First-principles data

HSE06+D3(BJ) gives F2O2U in R-3m a computed widest gap in the density of states around E_F of 5.105 eV and a computed E_LUMO − E_HOMO of 5.105 eV.
hybrid DFT (HSE06) predicts that Ge_B in B2Li2S5 in Cmcm (sublattice concentration 1/8) has a computed widest gap in the density of states around E_F of 1.286 eV, a computed E_LUMO − E_HOMO of 1.286 eV, a total spin moment per cell of 1 Bohr magnetons and a largest local magnetic moment (spin contribution) of 0.212 Bohr magnetons.
hybrid DFT (HSE06) predicts that Cl_S× in Ba3ClInS4 in I4/mcm (36-atom simulation cell) has a computed widest gap in the density of states around E_F of 2.272 eV, a computed E_LUMO − E_HOMO of 1.092 eV, a total spin moment per cell of 1 Bohr magnetons and a largest local magnetic moment (spin contribution) of 0.202 Bohr magnetons.
TM predicts that Au2BaS4Sn in I222 has a computed widest gap in the density of states around E_F of 0.938 eV and a computed E_LUMO − E_HOMO of 0.938 eV.
hybrid DFT (HSE06) gives Pb_Al in AlLuO3 in Imma (sublattice concentration 1/8) a computed widest gap in the density of states around E_F of 2.325 eV, a computed E_LUMO − E_HOMO of 1.110 eV, a total spin moment per cell of 1 Bohr magnetons and a largest local magnetic moment (spin contribution) of 0.320 Bohr magnetons.
HISS gives Cd_Zn in S3Sr2Zn in Pnma (sublattice concentration 1/8) a computed widest gap in the density of states around E_F of 3.801 eV and a computed E_LUMO − E_HOMO of 3.801 eV.
hybrid DFT (HSE06) gives Se substituting for N in AgBC4N4 in P-43m (1 in 16) a computed widest gap in the density of states around E_F of 2.971 eV, a computed E_LUMO − E_HOMO of 0.951 eV, a total spin moment per cell of 1 Bohr magnetons and a largest local magnetic moment (spin contribution) of 0.403 Bohr magnetons.
PBEsol+D3(BJ) gives S_Se (next to 3 Be and 1 Mg) in Be2MgSe3 in Cc (4.17% S doping) (remark: doubtful: the cell may not be fully relaxed) a computed widest gap in the density of states around E_F of 2.705 eV and a computed E_LUMO − E_HOMO of 2.705 eV.
DFT (LDA) gives ordered Hf0.5Zr0.5S0.75Se1.25 in Pm a computed widest gap in the density of states around E_F of 0.243 eV and a computed E_LUMO − E_HOMO of 0.243 eV.
hybrid DFT (HSE06) gives a neutral Cd vacancy in a sheet of CdMn2Br6 (36-atom cell) a computed widest gap in the density of states around E_F of 3.541 eV, a total spin moment per cell of 38 Bohr magnetons and a largest local magnetic moment (spin contribution) of 4.590 Bohr magnetons.
mTASK gives ordered W0.25Mo0.75STe in Cm a computed widest gap in the density of states around E_F of 0.807 eV and a computed E_LUMO − E_HOMO of 0.807 eV.
DFT (r2SCAN) predicts that Cd_Ga (site 5 of 6) in AlGa6Sb7 in P1 (sublattice concentration 1/12) has a computed widest gap in the density of states around E_F of 0.523 eV and a computed E_LUMO − E_HOMO of 0.000 eV.
hybrid DFT (HSE06) predicts that chalcopyrite AgAlS2 has a computed widest gap in the density of states around E_F of 3.178 eV and a computed E_LUMO − E_HOMO of 3.178 eV. In the lab, AgAlS2 (I-42d) shows a band gap of 3.13 eV (single crystal, room-temperature gap).
DD-r²SCANH gives Ge_Sn in MgS4SnTl2 in I-42m (sublattice concentration 1/4) a computed widest gap in the density of states around E_F of 1.935 eV and a computed E_LUMO − E_HOMO of 1.935 eV.
hybrid DFT (HSE06) predicts that ordered Hg0.125Zn0.875S0.75Se0.25 in P3m1 has a computed widest gap in the density of states around E_F of 2.053 eV and a computed E_LUMO − E_HOMO of 2.053 eV.
DD-r²SCANH gives F2O6P2Sn in P-3 a computed widest gap in the density of states around E_F of 9.352 eV and a computed E_LUMO − E_HOMO of 9.352 eV.
hybrid DFT (HSE06) predicts that Al3GaN6Sc2 in P4mm has a computed widest gap in the density of states around E_F of 1.869 eV and a computed E_LUMO − E_HOMO of 1.869 eV.
DFT-PBEsol predicts that Cd3PbS3Se in Cm has a computed widest gap in the density of states around E_F of 0.447 eV and a computed E_LUMO − E_HOMO of 0.447 eV.
r²SCAN+rVV10 predicts that V_Cd× (next to 4 Te) in Cd2PbSTe2 in P3m1 (24-atom simulation cell) (remark: doubtful: it relaxed to a cell whose proportions differ from the given one's by over 8%) has a computed widest gap in the density of states around E_F of 1.173 eV and a computed E_LUMO − E_HOMO of 0.000 eV.
DFT-PBEsol gives N substituting for O (next to 1 Fe and 1 Ti) in SrBiFeTiO6 in R3 (1 in 24) (remark: not the ground state) a computed widest gap in the density of states around E_F of 0.261 eV and a computed E_LUMO − E_HOMO of 0.261 eV.
hybrid DFT (HSE06) predicts that Sr_Ba in rhombohedral double perovskite Ba2BiO6Ta (sublattice concentration 1/8) has a computed widest gap in the density of states around E_F of 3.771 eV and a computed E_LUMO − E_HOMO of 3.771 eV. Measurements on Ba2BiO6Ta (R-3) find a band gap of 3.2 eV (film, 40 nm, optical absorption).
DFT (r2SCAN) predicts that Rb_Tl× (site 1 of 2) in I6RbScTl2 in R3 (30-atom simulation cell) has a computed widest gap in the density of states around E_F of 2.557 eV and a computed E_LUMO − E_HOMO of 2.557 eV.
HSE06+D3(BJ) gives Si substituting for Se in tetradymite-type Bi2Te2Se in R-3m (1 in 7) a computed widest gap in the density of states around E_F of 0.612 eV. Experiment gives undoped Bi2Te2Se (tetradymite, rhombohedral, R-3m) a band gap of 0.26 eV (powder, 300 K, diffuse reflectance FT-IR).
GFN1-xTB (tight binding) gives As substituting for Se (site 3 of 3) in a sheet of Zr2SSe3 (1 in 18) a computed widest gap in the density of states around E_F of 0.359 eV and a computed E_LUMO − E_HOMO of 0.000 eV.
TM predicts that Cd_Zn× (site 1 of 2) in Cd3MgO6Zn2 in Cm (24-atom simulation cell) has a computed widest gap in the density of states around E_F of 0.232 eV and a computed E_LUMO − E_HOMO of 0.232 eV.
hybrid DFT (HSE06) gives a neutral H interstitial in AgBiW2O8 in I-4 (24-atom cell) a computed widest gap in the density of states around E_F of 2.219 eV, a computed E_LUMO − E_HOMO of 1.529 eV and a total spin moment per cell of 1 Bohr magnetons.
hybrid DFT (HSE06) predicts that P_S (next to 3 Pt) in a sheet of Pt3S2Se6V (sublattice concentration 1/6) has a computed widest gap in the density of states around E_F of 0.553 eV, a computed E_LUMO − E_HOMO of 0.553 eV, a total spin moment per cell of 2 Bohr magnetons and a largest local magnetic moment (spin contribution) of 1.283 Bohr magnetons.
DD-RSH-CAM gives Ag_Se× in AgAlSe2 in P-4m2 (32-atom simulation cell) a computed widest gap in the density of states around E_F of 0.937 eV, a computed E_LUMO − E_HOMO of 0.914 eV, a total spin moment per cell of 1 Bohr magnetons and a largest local magnetic moment (spin contribution) of 0.120 Bohr magnetons. As measured, undoped AgAlSe2 (I-42d) has a band gap of 2.55 eV.
r²SCAN+D3(BJ)-ATM gives Ag substituting for Pd in SrPdBi2O6 in R3 (1 in 4) a computed widest gap in the density of states around E_F of 0.436 eV.
hybrid DFT (HSE06) predicts that Co_Cu (site 2 of 2) in Cu3PSe4 in Pmn21 (sublattice concentration 1/12) (remark: doubtful: the result may owe much to the strain of another method's geometry) has a computed widest gap in the density of states around E_F of 0.925 eV and a computed E_LUMO − E_HOMO of 0.925 eV. Experimentally, Cu3PSe4 (Pmn21) has an optical gap of 1.4 eV (at room temperature, by diffuse reflectance, on a powder).
DFT (r2SCAN) predicts that BiCs3Se8Y3Zn3 in Cm (dopant pair: middle) has a computed widest gap in the density of states around E_F of 1.698 eV and a computed E_LUMO − E_HOMO of 0.000 eV.
hybrid DFT (HSE06) predicts that Ru_Si in Mg2O4Si in Cmc21 (sublattice concentration 1/6) has a computed widest gap in the density of states around E_F of 2.951 eV, a computed E_LUMO − E_HOMO of 2.951 eV and a total spin moment per cell of 2 Bohr magnetons. Experimentally, undoped Mg2O4Si (forsterite, Pnma) has a band gap of 8.7 eV (300 K, normal-incidence specular reflectance).